Calculated properties

## L12 FePd3, (111) face, 9.0 Å thick layer
LDA (VWN) results
remark: doubtful: it includes the strain energy of another functional's geometry
surface energy σ: 1.93 J m-2

## ScBAs2 (Cm, no. 8), substitutional Cd impurity at the Sc site (12-fold site), 1 out of 9
MACE-MPA-0 (machine-learned potential) results
energy of substitution: 2.71 eV

## tantalum vanadium nitride Ta5VN6 (P-6, no. 174)
r2SCAN meta-GGA results
a: 5.172 Å
lattice constant c: 5.743 Å
volumetric mass density: 12.97 g/cm³
average nearest-neighbor distance ⟨d_NN⟩: 2.070 Å
average distance from Ta to its 3 nearest neighbors: 2.104 Å

## Ge5STe4 (Cm, no. 8), neutral missing Ge atom (site 2 of 5), supercell size: 30 atoms
DFT (PBE) results
average displacement of first-nearest-neighbor atoms away from the defect site: 0.299 Å
maximum change in position of a host atom: 0.459 Å

## tin silicide Sn3Si5 (I-42m, no. 121)
GFN1-xTB (tight binding) results
remark: doubtful: the cell and its end members may not have kept one structure
enthalpy of mixing ΔH_mix with respect to pure I41/amd tin and I41/amd silicon: 9.084 meV atom⁻¹

## In2AlP2As (P3m1, no. 156)
DFT (PBE) results
a: 4.149 Å
lattice constant c: 10.20 Å
volumetric mass density: 4.300 g/cm³
average nearest-neighbor distance ⟨d_NN⟩: 2.497 Å
shortest nearest-neighbor distance: 2.376 Å

## AlB2-type VB2, (11-20) face, 9.0 Å thick layer
DFT (PBE) results
WF: 5.19 eV
experiment: VB2 (P6/mmm): work function 3.88 eV (probably effective work function, thermionic emission)

## SnSi3Ge4 (Cm, no. 8), substitutional Al impurity at the Si site (site 1 of 3), 1 out of 12
DFT-LDA results
electronic density of states near the Fermi level (within about 0.4 eV): 0.115 states/eV per atom

## Sn2Ge2S3Te (Pm, no. 6), 2D form, 1-layer slab
HSE06@PBE results
calculated E_gap: 0.69 eV

## Al4SnSiO10 (Amm2, no. 38)
MACE-MPA-0 (machine-learned potential) results
polycrystalline shear wave velocity: 4.703 km s⁻¹
Debye temperature (elastic): 716.5 K

## WCo3 (Pm-3m)
revPBE results
calculated E_gap: 0.00 eV

## Ga3Al3As5Sb (P3m1, no. 156), substitutional Se impurity at the As site (site 3 of 5), 1 out of 15
DFT (PBE) results
a: 4.121 Å
lattice constant c: 20.31 Å
⟨d⟩ from the doped site to its 4 NNs: 2.613 Å
change in average atomic volume: 0.660 %

## indium aluminum gallium phosphide In2AlGaP4 (Cm, no. 8)
DFT (PBEsol) results
harmonic mean of the directional hole effective masses: 0.271 m_e
mixing enthalpy with respect to P3m1 InGaP2 and P3m1 InAlP2: 0.560 meV atom⁻¹

## hafnium zirconium nitride Hf3ZrN4 (C2/m, no. 12)
r2SCAN meta-GGA results
ΔE_f: -1.99 eV atom⁻¹

## AgPS3 (C2/m, no. 12)
DFT (PBEsol) results
volume per atom: 20.8 Å^3/atom
experiment: volume 21.13 Å³/atom (diffraction)

## In2NAs (P3m1), (11-20) surface, 5.8 Å film
MACE-MPA-0 (machine-learned potential) results
surface energy σ: 0.39 J m-2

## Pd-Hf compound PdHf2 (Fm-3m, no. 225), neutral missing Pd atom, supercell size: 24 atoms
DFT (PBE) results
electronic density of states near the Fermi level (within about 0.4 eV): 1.351 states/eV per atom

## Mg3Zn3S5Se (P3m1), Li substituting for Zn (site 3 of 3), 1 in 9
DFT (PBEsol) results
energy of substitution: 0.41 eV

## Ta2PdS6 (C2/m)
PBE+D3(BJ) results
average interlayer spacing: 5.687 Å

## Ge3N4 (I-43d, no. 220), neutral native Ge interstitial, Ge-rich environment, 28 atoms per supercell
DFT (PBE) results
remark: doubtful
E_f: 7.22 eV

## CrSBr (Pmmn, no. 59), 2D form, 1-layer slab
rVV10 results
conduction band minimum below the vacuum level: 5.42 eV

## hafnium tantalum niobium carbide HfTaNbC3 (P3m1, no. 156)
r2SCAN meta-GGA results
electronic density of states near the Fermi level (within about 0.4 eV): 0.272 states/eV per atom

## HfTiSiGe (Pm, no. 6), substitutional As impurity at the Ge site (9-fold site), doped with 25% arsenic
rev-vdW-DF2 results
electronic density of states near the Fermi level (within about 0.4 eV): 0.391 states/eV per atom

## delta-Al3Ni2
DFT (PBE) results
volume per atom: 13.9 Å^3/atom